Simulation summary

Measurements on TiCu (P4/nmm) find a formation enthalpy of -19.2 kJ/mol (powder, high-temperature calorimetry).
Task: estimate the LDA result for TiCu (P4/mmm) (remark: doubtful: it includes the strain energy of another functional's geometry).
Answer: energy of formation -0.01 eV/atom

Task: estimate the MACE-MPA-0 (machine-learned potential) result for AlB3N4 (Imm2, #44) (remark: doubtful: it includes the strain energy of another functional's geometry).
Answer: energy of formation -0.89 eV/atom

Q: What does PET-OMat-S (machine-learned potential) give for Hf5C2N3 (I4/mmm)?
A: The energy of formation is -1.53 eV/atom.

Measurements on SiO2 (P42/mnm) find a formation enthalpy of -874.4 kJ/mol (stishovite, 298 K).
Q: What does LDA give for stishovite (SiO2) (P42/mnm) (remark: doubtful: it includes the strain energy of another functional's geometry)?
A: The energy of formation is -3.16 eV/atom.

Q: What does r²SCAN give for WGeSi (I4mm)?
A: The energy of formation is -0.06 eV/atom.

Task: estimate the SCAN result for ScPb2PTe6 (Fm-3m, #225) (remark: doubtful: it includes the strain energy of another functional's geometry).
Answer: energy of formation 0.02 eV/atom

Task: estimate the r²SCAN result for Sn2BiTaO6 (Pmm2) (remark: doubtful: it includes the strain energy of another functional's geometry).
Answer: energy of formation -1.77 eV/atom

Experimentally, EuSn3 (AuCu3 type, Pm-3m) has a formation enthalpy of -50.48 kcal/mol.
Q: What does PET-OMat-S (machine-learned potential) give for EuSn3 (P4/mmm, #123)?
A: The energy of formation is -0.50 eV/atom.

Q: What does rev-vdW-DF2 give for Si4C3Ge (P3m1)?
A: The energy of formation is 0.03 eV/atom.

Q: What does PBEsol give for Cs2RbSn3I9 (P-3m1, #164) (remark: doubtful: it includes the strain energy of another functional's geometry)?
A: The energy of formation is -1.09 eV/atom.

Task: estimate the PBEsol result for Ir2Cu (P4/mmm, #123).
Answer: energy of formation 0.91 eV/atom

Q: What does PBE give for HoFe3B3 (P63/mmc, #194)?
A: The energy of formation is -0.07 eV/atom.

Task: estimate the MACE-MPA-0 (machine-learned potential) result for ordered GeZr0.5Ti0.5O3 (P4mm, #99).
Answer: energy of formation -2.33 eV/atom

Q: What does PBE give for Ir2NiGe2Si (P3m1, #156) (remark: doubtful: it includes the strain energy of another functional's geometry)?
A: The energy of formation is -0.09 eV/atom.

Q: What does LDA give for AlB3N2P2 (P3m1, #156) (remark: doubtful: it includes the strain energy of another functional's geometry)?
A: The energy of formation is -0.23 eV/atom.

Q: What does PET-OMat-S (machine-learned potential) give for FePtCo (P3m1, #156)?
A: The energy of formation is -0.02 eV/atom.

Q: What does optB88-vdW give for TiPbS2Se2 (P3m1) (remark: doubtful: it includes the strain energy of another functional's geometry)?
A: The energy of formation is -0.65 eV/atom.

Q: What does PBEsol give for InBP2 (C2/m, #12)?
A: The energy of formation is -0.04 eV/atom.

Q: What does LDA give for HfZr2C3 (P-3m1) (remark: doubtful: it includes the strain energy of another functional's geometry)?
A: The energy of formation is -0.95 eV/atom.

Task: estimate the TPSS result for Cr3Si-type Nb3Rh (remark: doubtful: it includes the strain energy of another functional's geometry).
Answer: energy of formation -0.27 eV/atom

Q: What does r²SCAN give for Hg3Se2Te (P3m1) (remark: doubtful: it includes the strain energy of another functional's geometry)?
A: The energy of formation is -0.20 eV/atom.

Q: What does revPBE+D3(BJ) give for Al2PAs (P213) (remark: doubtful: it includes the strain energy of another functional's geometry)?
A: The energy of formation is -0.31 eV/atom.

Task: estimate the LDA result for spinel CuCr2Se4.
Answer: energy of formation -0.39 eV/atom

Task: estimate the PBE result for DyMnZn4 (Pmma, #51).
Answer: energy of formation -0.10 eV/atom

Task: estimate the RPBE+SOC result for an atomically thin sheet of WNbSSe3 (remark: doubtful: it includes the strain energy of another functional's geometry).
Answer: energy of formation -0.64 eV/atom

Task: estimate the PBEsol result for Fe4Co2PtNi (Amm2, #38).
Answer: energy of formation -0.01 eV/atom

Task: estimate the PET-MAD-S 1.6 (machine-learned potential) result for InGaNAs (Cm, #8).
Answer: energy of formation -0.13 eV/atom

Task: estimate the PBE result for BaAl2HfO6 (P4/mmm, #123).
Answer: energy of formation -2.86 eV/atom

Task: estimate the MACE-MPA-0 (machine-learned potential) result for La2Li3Ag (R-3m).
Answer: energy of formation -0.04 eV/atom

Task: estimate the r²SCAN result for BiBPAs (R3m, #160).
Answer: energy of formation 0.31 eV/atom

Task: estimate the r²SCAN result for SnOS (P4/nmm) (remark: doubtful: it includes the strain energy of another functional's geometry).
Answer: energy of formation -0.78 eV/atom

Task: estimate the PBEsol result for Sn3SO6 (P21/m) (remark: doubtful: it includes the strain energy of another functional's geometry).
Answer: energy of formation -1.38 eV/atom